[PBEsol] Zr2Ti3N5 (R-3m), Ta substituting for Zr, 1 in 8: unit-cell edge length a = 3.068 Å, lattice parameter c = 37.62 Å, average bond length at the dopant site (6 nearest neighbors) = 2.191 Å, lattice volume change on a per-atom basis = -0.682 %
[PBE+U] Cd2Zn5STe6 (R3m), substitutional Ga impurity at the Zn site (site 2 of 5), 20% Ga (remark: doubtful): total spin magnetic moment of the cell = 0.113 Bohr magnetons, largest atomic spin magnetic moment = 0.035 Bohr magnetons
[LDA] ordered PdSn0.5Ge0.5 (Pmn21), (100) face, 3.6 Å film (remark: doubtful): D(E) averaged from about 0.2 eV below to about 0.2 eV above E_F = 0.768 states/eV per atom
[PBE] GdCuAs2 (P4/nmm), (100) face, 3.9 Å film (remark: doubtful): D(E) averaged from about 0.2 eV below to about 0.2 eV above E_F = 0.441 states/eV per atom, degree of spin polarisation around E_F = -38.39 %
[AM05] rock salt lanthanum nitride: cell volume per atom = 18.1 Å3/atom [expt.: volume 18.50 Å³/atom (diffraction)]
[PBEsol] CsLuS2 (R-3m): cell volume per atom = 26.7 Å3/atom
[PBE] titanium nickel tin (TiNiSn) (I-4m2), substitutional Cu impurity at the Ni site, under +0.75% of biaxial strain in the (001) plane, 1 in 8: unit-cell edge length a = 4.238 Å, lattice parameter c = 5.940 Å, average bond length at the dopant site (8 nearest neighbors) = 2.626 Å, lattice volume change on a per-atom basis = 0.349 %
[PBEsol] TiW (Cmmm), (010) face, 6.8 Å film: E_vac − E_F = 4.27 eV
[SevenNet-l3i5 (machine-learned potential)] ordered Sc0.75Al0.25N (C2/m), neutral Sc vacancy (site 1 of 2), 32-atom cell, from the pure elements: defect formation enthalpy ΔH_f = 7.33 eV
[LDA] molybdenum monoboride (MoB) (I41/amd), (110) face, 4.4 Å film: surface energy σ = 3.29 J/m^2
[r2SCAN] beta-tin nitride (remark: doubtful): hole eff. mass (directional harmonic avg.) = 2.656 m_e
[PBE+D3(BJ)] CdI2-type tin diselenide: cell volume per atom = 25.5 Å3/atom [expt.: volume 25.64 Å³/atom (diffraction)]
[PBEsol] ZrTi3Si8 (Amm2), neutral Ti vacancy (site 2 of 2), 36-atom cell: D(E) averaged from about 0.4 eV below to about 0.4 eV above E_F = 0.263 states/eV per atom
[r2SCAN] RhSn (P213): cell volume per atom = 17.2 Å3/atom [expt.: volume 16.92 Å³/atom (diffraction)]
[HSEsol] Ba4Ti2PtO10 (Cmce): theoretical largest spacing between adjacent energy levels near the Fermi level = 3.612 eV, theoretical HOMO-LUMO energy gap ΔE_HL = 3.612 eV
[r2SCAN] ordered Sn0.25Si0.75 (R-3m), neutral Si vacancy (next to 3 Si and 1 Sn), 32-atom cell, Si-rich (remark: doubtful: a label or description may not fit the structure that was computed): defect formation enthalpy ΔH_f = 1.14 eV